{"formula": "HfZrS2Se2", "case": "sheet, -1.5% biaxial strain in its plane", "xc": "PBE0@PBE", "calculated minimum direct band gap [eV]": 2.124}
{"formula": "scandium gallium indium nitride ScGa₂In₃N₆", "sg": "C2/m, No. 12", "case": "+3% axial strain in the [001] direction", "xc": "PBE0", "calculated minimum direct band gap [eV]": 2.992}
{"formula": "thallium indium phosphide TlIn₂P₃", "sg": "P3m1, No. 156", "xc": "PBE0", "calculated minimum direct band gap [eV]": 1.219}
{"formula": "HfZrBr4Cl4", "sg": "P2", "xc": "HSE06@PBE", "calculated minimum direct band gap [eV]": 4.365}
{"formula": "lead hafnium oxide PbHfO₃", "sg": "Amm2, No. 38", "xc": "GLLB-SC", "calculated minimum direct band gap [eV]": 4.993, "observed": "PbHfO3 (perovskite, Pbam): band gap = 3.4 eV (optical measurement)"}
{"formula": "magnesium cadmium mercury sulfide Mg₃Cd₄HgS₈", "sg": "Pm, No. 6", "xc": "HSE06@PBE", "calculated minimum direct band gap [eV]": 2.418}
{"formula": "Bi₂AsPO₈", "sg": "C2, No. 5", "xc": "DFT (LDA)", "calculated minimum direct band gap [eV]": 3.427}
{"formula": "SnS2", "sg": "Fd-3m", "case": "+1% biaxial strain in the (001) plane, other dimensions held", "xc": "HSE06@PBE", "calculated minimum direct band gap [eV]": 2.074, "observed": "unstrained SnS2 (P-3m1): smallest direct gap = 2.88 eV (optical measurement)"}
{"formula": "GaIn₇Te₄Se₄", "sg": "Pm, No. 6", "case": "-2% axial strain in the [100] direction", "xc": "r2SCAN+D3(BJ)", "calculated minimum direct band gap [eV]": 0.594}
{"formula": "BiSbSeTe₂", "case": "freestanding sheet, lattice fixed to that of InSbSeTe₂", "xc": "rSCAN", "calculated minimum direct band gap [eV]": 1.282}
{"formula": "SnScSbSe₄", "case": "freestanding sheet", "xc": "DFT-PBE", "calculated minimum direct band gap [eV]": 0.877}
{"formula": "aluminum sulfide Al₂S₃", "sg": "R3̄c, No. 167", "case": "-3% (0001) biaxial strain", "xc": "TASK", "calculated minimum direct band gap [eV]": 3.668, "observed": "unstrained Al2S3 (α, P61): band gap = 4.1 eV (300 K)"}
{"formula": "cesium copper niobium selenide Cs₂CuNbSe₄", "sg": "Fddd, No. 70", "case": "pressure: 1.5 GPa", "xc": "HSEsol", "calculated minimum direct band gap [eV]": 2.846}
{"formula": "aluminum nitride AlN", "sg": "Fm3̄m, No. 225", "xc": "hybrid DFT (HSE06)", "calculated minimum direct band gap [eV]": 7.366, "observed": "AlN (F-43m): smallest direct gap = 5.93 eV (film, spectroscopic ellipsometry)"}
{"formula": "CdZnSn2O6", "sg": "R3", "case": "on the lattice of CdZnGe2O6", "xc": "SCAN", "calculated minimum direct band gap [eV]": 2.571}
{"formula": "MgZnNF", "sg": "P-6m2", "case": "-2% biaxial strain in the (0001) plane", "xc": "hybrid DFT (HSE06)", "calculated minimum direct band gap [eV]": 0.957}
{"formula": "Zn₂SSe", "sg": "Pmn2₁, No. 31", "case": "biaxially strained by +1.6% in the (010) plane, cell otherwise fixed", "xc": "GLLB-SC", "calculated minimum direct band gap [eV]": 2.596}
{"formula": "cubic HfSrO₃", "sg": "Pm3̄m, No. 221", "xc": "r2SCAN0", "calculated minimum direct band gap [eV]": 6.829, "observed": "HfSrO3 (Pnma): band gap = 6.1 eV (film, spectroscopic ellipsometry)"}
{"formula": "La₂NCl₃", "sg": "Ibam, No. 72", "case": "-0.5% (001) biaxial strain", "xc": "HSE06@PBE", "calculated minimum direct band gap [eV]": 4.645}
{"formula": "scandium gallium nitride ScGa₂N₃", "sg": "P3m1, No. 156", "xc": "DFT (LDA)", "calculated minimum direct band gap [eV]": 2.260}
{"formula": "hafnium zirconium oxide HfZr₃O₈", "sg": "Pmm2, No. 25", "case": "-0.8% (100) biaxial strain", "xc": "DFT (r2SCAN)", "calculated minimum direct band gap [eV]": 4.725}
{"formula": "Si₂GeSn", "sg": "P4̄m2, No. 115", "xc": "LAK", "calculated minimum direct band gap [eV]": 0.798}
{"formula": "SiO2", "sg": "Fd-3m", "xc": "DFT-PBEsol", "calculated minimum direct band gap [eV]": 5.799, "observed": "SiO2 (P42/mnm): optical gap = 8.75 eV (single crystal, 290 K, optical absorption threshold)"}
{"formula": "molybdenum sulfide MoS₂", "case": "freestanding sheet, uniaxially strained in-plane by +0.8%, normal to a shortest lattice vector", "xc": "DFT (LDA)", "calculated minimum direct band gap [eV]": 1.847}